{"compound": "PtAs2", "space_group": "Pa-3", "experiment": "Debye temperature = 325 K (approximate)", "method": "PET-OMAD-S (machine-learned potential)", "isotropic aggregate VP [km/s]": 4.797, "aggregate shear-wave velocity VS [km/s]": 2.688, "θD from elastic constants [K]": 340.3}
{"compound": "HfTi3N2", "space_group": "Amm2", "method": "r2SCAN meta-GGA", "isotropic aggregate VP [km/s]": 7.001, "aggregate shear-wave velocity VS [km/s]": 3.936, "θD from elastic constants [K]": 553.7}
{"compound": "CsCl-type CaPd", "method": "DFT (PBEsol)", "isotropic aggregate VP [km/s]": 3.962, "aggregate shear-wave velocity VS [km/s]": 1.904, "θD from elastic constants [K]": 231.6}
{"compound": "w-BN", "space_group": "P63mc", "system": "-3.6% biaxial strain in the (10-10) plane", "experiment": "unstrained BN (w-BN (wurtzite), P63mc): Debye temperature = 1460 K; unstrained BN (wurtzite, P63mc): longitudinal speed of sound = 16000 m/s (orientational average, inelastic X-ray scattering), transverse speed of sound = 11450 m/s (orientational average, inelastic X-ray scattering)", "method": "DFT (PBEsol)", "isotropic aggregate VP [km/s]": 16.83, "aggregate shear-wave velocity VS [km/s]": 10.73, "θD from elastic constants [K]": 1988}
{"compound": "rock-salt LiCl", "space_group": "Fm-3m", "experiment": "longitudinal speed of sound = 5.26 km/s (NaCl structure, polycrystal, derived from elastic constants and density, VRH average), transverse speed of sound = 3.06 km/s (at 298 K), Debye temperature = 422 K (calorimetric, limit T to 0 K)", "method": "DFT (PBEsol)", "isotropic aggregate VP [km/s]": 5.547, "aggregate shear-wave velocity VS [km/s]": 3.306, "θD from elastic constants [K]": 430.4}
{"compound": "rock-salt LaSe", "space_group": "Fm-3m", "experiment": "Debye temperature = 231 K (calorimetric, low-temperature specific heat)", "method": "MACE-MPA-0 (machine-learned potential)", "isotropic aggregate VP [km/s]": 4.164, "aggregate shear-wave velocity VS [km/s]": 2.258, "θD from elastic constants [K]": 245.9}
{"compound": "Al2NP", "space_group": "Pmc21", "method": "DFT (PBEsol)", "isotropic aggregate VP [km/s]": 8.738, "aggregate shear-wave velocity VS [km/s]": 4.782, "θD from elastic constants [K]": 647.8}
{"compound": "AgAu", "space_group": "P4/mmm", "method": "DFT (PBEsol)", "isotropic aggregate VP [km/s]": 3.581, "aggregate shear-wave velocity VS [km/s]": 1.522, "θD from elastic constants [K]": 200.2}